DFT results

Q: What does PET-OMat-S (machine-learned potential) give for ZrCrN2 [P-6m2] (remark: not the ground state)?
A: The bulk modulus B0 is 142 GPa.

Q: What does DFT-r2SCAN give for AgInOTe [P3m1]?
A: The electronic density of states near the Fermi level (within about 0.2 eV) is 0.399 states/eV per atom and the avg. Fermi velocity vF is 4.900 10⁵ m/s.

Q: What does DFT-r2SCAN give for Hf2SnSiO8 [I-4m2] (+1.5% biaxial strain in the (100) plane)?
A: The lowest optical-branch frequency at the BZ center (negative for an imaginary mode) is -39.50 cm^-1, the average ε∞ is 4.022 and the orientationally averaged refractive index in the long-wavelength limit is 2.005.

Q: What does rev-vdW-DF2 give for Sn2MgO3 [Cmme]?
A: The volume per atom is 18 Å³ per atom.

Q: What does DFT-PBEsol give for ordered InP0.25As0.75 [R3m] (pressurized to 4 GPa)?
A: The volume per atom is 26 Å³ per atom.

Q: What does DFT-PBEsol give for CuMnSb [I-4m2] (+2% uniaxial strain parallel to [110])?
A: The net magnetization is 0.0 μ_B/atom.

Task: estimate the PBE+U result for NaCrMnO4 [Pnma].
Answer: unit-cell parameter a 9.159 Å, cell parameter along the b axis 2.952 Å and c-axis length 10.66 Å

Task: estimate the MACE-MPA-0 (machine-learned potential) result for Ti3VO8 [Cmmm] (+1.2% biaxial strain in the (100) plane).
Answer: energy difference ΔE with respect to the unstrained lattice 4.837 meV atom⁻¹ and avg. in-plane stress (+ = tension) 5.933 GPa

Q: What does SevenNet-0 (machine-learned potential) give for KBa4P3O [I4/mcm]?
A: The Hill-averaged shear modulus GH is 13.20 GPa, the E_VRH is 34.24 GPa, the elastic stiffness c11 is 54.57 GPa, the elastic stiffness c12 is 16.50 GPa, the elastic stiffness c13 is 15.51 GPa and the elastic stiffness c33 is 49.28 GPa.

Task: estimate the mBJ result for GeSiN2O [P2_1] (+1.5% (100) biaxial strain).
Answer: theoretical direct gap Eg,dir 5.028 eV

Task: estimate the DFT-PBEsol result for WNb2VO8 [Pm].
Answer: net magnetization 0.1 μ_B/atom

Q: What does DFT-PBE give for Sn2PbSeTe2 [P3m1]?
A: The bulk modulus B0 is 31 GPa.

Task: estimate the DFT-PBE result for TlCuO [Pmmm].
Answer: theoretical band-gap energy 0.0 eV

Task: estimate the MACE-MPA-0 (machine-learned potential) result for NaO [P-62m] (-0.8% (11-20) biaxial strain).
Answer: energy difference ΔE with respect to the unstrained lattice 0.574 meV atom⁻¹ and avg. in-plane stress (+ = tension) -0.877 GPa

Task: estimate the MACE-MPA-0 (machine-learned potential) result for KO3Cl phase II [R3m] (remark: doubtful: it relaxed to a cell whose proportions differ from the given one's by over 8%).
Answer: E_form -0.9 eV/atom
When KO3Cl (P21/m) is measured, the formation enthalpy is -397.7 kJ/mol (298.15 K, National Bureau of Standards evaluation of thermochemical measurements).

Q: What does HSE06@PBE give for Y2InGaS6 [P-6m2]?
A: The theoretical direct gap Eg,dir is 1.262 eV.